[PBE] Ag2Cu3NiSn2 (Pm): volume = 16.0 Å³/atom
[CHGNet 0.3.0 (machine-learned potential)] zinc-blende CuCl, started as R3m: volume = 19.7 Å³/atom; vs lab value: volume 19.90 Å³/atom (diffraction)
[WC] CuSbTe2 (R3m), at 4 GPa (remark: doubtful: it relaxed to a cell whose proportions differ from the given one's by over 8%): volume = 23.5 Å³/atom
[PET-OMAD-S (machine-learned potential)] Zn3STe2 (I4/mmm, no. 139): volume = 20.8 Å³/atom
[PBEsol] ZrTi3Si3Ge (Pm, no. 6), +0.8% biaxial strain in the (001) plane: volume = 15.7 Å³/atom
[PBE] Co2Ag2Al3 (Cm, no. 8), -1% uniaxial strain along [001]: volume = 14.7 Å³/atom
[PBEsol+D3(BJ)] HfTiGe2 (P2_1/m, no. 11): volume = 16.2 Å³/atom
[r2SCAN] LaY4N5 (R-3m, no. 166), -1% biaxial strain in the (0001) plane: volume = 15.2 Å³/atom
[r2SCAN] W3MoSi8 (P2/m, no. 10): volume = 13.4 Å³/atom
[PBEsol] Mg4GeSiO8 (P3m1, no. 156), +0.8% uniaxial strain along [0001]: volume = 10.8 Å³/atom
[PET-OMat-S (machine-learned potential)] KLaZr2Se6 (P4/mmm, no. 123), at 4.5 GPa: volume = 26.9 Å³/atom
[SevenNet-l3i5 (machine-learned potential)] ScHf3Al12 (P4mm, no. 99): volume = 17.3 Å³/atom
[r2SCAN] L12 FeCu3 (remark: not the ground state): volume = 11.9 Å³/atom
[MACE-MPA-0 (machine-learned potential)] manganite (HMnO2), at 8 GPa: volume = 8.3 Å³/atom; vs lab value: HMnO2 (P21/c) at ambient pressure: volume 8.45 Å³/atom (diffraction)
[PBE] K5Mn2Tl11 (Amm2, no. 38): volume = 35.2 Å³/atom
[PBE+U] MnSeO4 (Pnma, no. 62): volume = 14.2 Å³/atom; vs lab value: volume 13.39 Å³/atom (diffraction)
[LDA] Sn2AsBr (Amm2, no. 38), at 2 GPa: volume = 24.4 Å³/atom
[MACE-MPA-0 (machine-learned potential)] BaGaAlTe4 (I222, no. 23): volume = 36.9 Å³/atom
[PBE] Ta2Si (P-3m1, no. 164): volume = 17.7 Å³/atom
[PBEsol] Sr2NiMoO6 (Fm-3m, no. 225), -1% biaxial strain in the (001) plane: volume = 11.8 Å³/atom; vs lab value: unstrained Sr2NiMoO6 (I4/m): volume 12.16 Å³/atom (diffraction)
[PET-OMAD-S (machine-learned potential)] MgNi4S6 (R-3): volume = 14.2 Å³/atom
[EAM (force field)] CoCuAg2 (P4/mmm): volume = 14.6 Å³/atom
[CHGNet 0.3.0 (machine-learned potential)] Bi2RuVO6 (P4/mmm, no. 123): volume = 12.4 Å³/atom
[PET-OMat-S (machine-learned potential)] K2PtC2 (P-3m1, no. 164): volume = 24.6 Å³/atom
[PBE+D3(BJ)] SnSSe (Cm, no. 8), -1.2% biaxial strain in the (100) plane: volume = 23.8 Å³/atom
[PBE] MnFe4Pd2Ni3 (P4mm, no. 99): volume = 12.6 Å³/atom
[r2SCAN] La2AgZnSb4 (P-4m2, no. 115), -1% biaxial strain in the (001) plane: volume = 26.4 Å³/atom
[SevenNet-0+D3(BJ) (machine-learned potential)] WSeS (P-6m2, no. 187), -2.25% uniaxial strain along [11-20]: volume = 18.7 Å³/atom
[AM05] AuAl5S8 (F-43m): volume = 18.5 Å³/atom
[SevenNet-0 (machine-learned potential)] MoN (P6_3/mmc, no. 194), +0.8% uniaxial strain along [11-20]: volume = 10.2 Å³/atom; vs lab value: unstrained MoN (P63mc): volume 10.01 Å³/atom (diffraction)
[PET-MAD-S 1.6 (machine-learned potential)] ZrTiO4 (Cmmm, no. 65), -0.8% biaxial strain in the (100) plane: volume = 11.5 Å³/atom
[PBE] RuCoNiSi6 (Imm2, no. 44), +1% biaxial strain in the (001) plane: volume = 13.8 Å³/atom